Hf2W2SSe7 in No. 156; rev-vdW-DF2 (remark: doubtful); c-axis length 24.46 Å
Nb2MoSiGe5 in C2; r2SCAN meta-GGA; B0 166 GPa
ScHOSe in No. 11; EV93; reciprocal of the direction-averaged inverse hole effective mass 0.707 m0
TaMoN2 in No. 25; r2SCAN+rVV10; density of states within about 0.2 eV of the Fermi energy 0.374 states/eV per atom; ⟨vF⟩ 4.572 10⁵ m/s
FeSi-type CoSi, +3% biaxial strain in the (110) plane; r2SCAN meta-GGA; V/N 10.9 Å³ per atom
MoMnIrGe in No. 216; PET-OMat-S (machine-learned potential); vL (polycrystal) 5.282 km s⁻¹; polycrystalline transverse sound velocity 2.729 km s⁻¹; Debye temperature derived from elastic moduli 376.1 K
Hf4MoGe3 in No. 140; PET-MAD-S 1.6 (machine-learned potential); C44 39.27 GPa; Voigt-Reuss-Hill Poisson ratio ν_VRH 0.299; vL (polycrystal) 4.384 km s⁻¹; polycrystalline transverse sound velocity 2.347 km s⁻¹; Debye temperature derived from elastic moduli 298.8 K
Rh3PtCu4 in No. 10; MACE-MPA-0 (machine-learned potential); B0 185 GPa
Nb4Mn2Ir4NiPtAl4 in No. 121; DFT (PBEsol); ΔEf -0.55 eV atom⁻¹
FeCo2Al3 in No. 139; HSE06 hybrid DFT; C33 392.0 GPa; C44 159.1 GPa; Voigt-Reuss-Hill Poisson ratio ν_VRH 0.199; vL (polycrystal) 8.031 km s⁻¹; polycrystalline transverse sound velocity 4.921 km s⁻¹; Debye temperature derived from elastic moduli 723.7 K
AlGa3Ge4O14 in No. 1; DFT (PBEsol); lattice constant a 5.352 Å; unit-cell edge length b 5.391 Å; c-axis length 9.834 Å; crystallographic density Dx 4.741 g/cm³; mean NN distance 1.759 Å
Cd5Al2 in No. 15; r2SCAN meta-GGA; density of states within about 0.4 eV of the Fermi energy 0.325 states/eV per atom
Ga2As2Se3Te3 in No. 10, -1% uniaxial strain along [010]; r2SCAN+SOC; calculated band-gap energy 0.00 eV
Ga2Se2Te in No. 109, -1.5% biaxial strain in the (001) plane; GW (G0W0 from HSE06); calculated Eg (direct) 3.134 eV
FeCu in P4/mmm; r2SCAN-L; magnetic moment per atom 1.38 μ_B/atom [observed: FeCu (alloy, Fm-3m): saturation moment per atom = 1.162 μB (0 K, saturation magnetization)]
Mg2Sc2Nb in No. 139; DFT (PBEsol); calculated band-gap energy 0.00 eV
Cu3AgNb4O12 in No. 1, at 7.5 GPa; DFT (PBEsol); reciprocal of the direction-averaged inverse hole effective mass 2.559 m0
HfTiZr2Ni2Si6 in Cm; DFT (PBEsol); lattice constant a 7.352 Å; unit-cell edge length b 7.316 Å; c-axis length 7.047 Å; crystallographic density Dx 6.297 g/cm³; mean NN distance 2.562 Å; conventional unit cell angle β 104.8 deg
ZrTiTe4 in P2/m, -1.2% biaxial strain in the (100) plane; rev-vdW-DF2; V/N 27.7 Å³ per atom
Sc4Pd3In in R-3m; r2SCAN meta-GGA; ΔEf -0.82 eV atom⁻¹
Cs2MnF6 in No. 164, -1% biaxial strain in the (0001) plane; DFT-LDA; V/N 15.9 Å³ per atom
SnGe5S6 in No. 10; PET-OMat-S (machine-learned potential); V/N 21.0 Å³ per atom
NbMoAuAl5 in No. 25; HSE06 hybrid DFT; calculated band-gap energy 0.00 eV
montroydite (HgO); DFT-LDA; calculated band-gap energy 1.09 eV [observed: band gap = 1.9 eV (montroydite)]